r2SCAN run on Ti₅Tl (R32) finished: enthalpy of formation = 0.02 eV atom⁻¹
r2SCAN run on Zr₅TaC₆ (C2/m) finished: enthalpy of formation = -0.98 eV atom⁻¹
r2SCANh run on Cu₃AsSe₄ (Pmn2₁) finished: enthalpy of formation = -0.22 eV atom⁻¹ [experiment: Cu3AsSe4 (I-42m): formation enthalpy = -150 kJ/mol, or -0.19 eV per atom (at 298 K, by electromotive force measurements)]
r2SCAN run on NdRhGe₃ (I4mm) finished: enthalpy of formation = -0.73 eV atom⁻¹
PBEsol run on Ti₃MoGa₂ (P3̄m1) finished: enthalpy of formation = -0.48 eV atom⁻¹
r2SCAN run on Ni₁₄AlSn (P4/mmm) finished: enthalpy of formation = -0.10 eV atom⁻¹
r2SCAN run on YNb₂Al₄ (I4/mmm) finished: enthalpy of formation = -0.48 eV atom⁻¹
r2SCAN+U run on AgCoF₆ (P1̄) finished: enthalpy of formation = -1.64 eV atom⁻¹